WSeS [P-6m2, hexagonal] by r2SCAN+rVV10 → ab-plane hole mass 0.69 m₀, effective hole mass along the crystallographic c axis 0.88 m₀
CuAlTe2 [Pm, monoclinic] by r2SCAN + SOC → r²SCAN energy gap with spin-orbit interaction 0.95 eV [experiment: CuAlTe2 (I-42d): band gap = 2.06 eV]
BaGdAuSe3 [Cmcm, orthorhombic] by r2SCAN+rVV10 → unsigned on-site spin magnetic moment (Gd, w/ SOC) 6.95 μB
Nb2WRh [P4/mmm] by DFT-r2SCAN → Nb 4d orbital occupancy per atom 4.1, occupied Nb 4d band center relative to the Fermi level -2.90 eV, W 5d orbital occupancy per atom 5.0, occupied W 5d band center relative to the Fermi level -2.55 eV, Rh 4d orbital occupancy per atom 8.2, occupied Rh 4d band center relative to the Fermi level -3.37 eV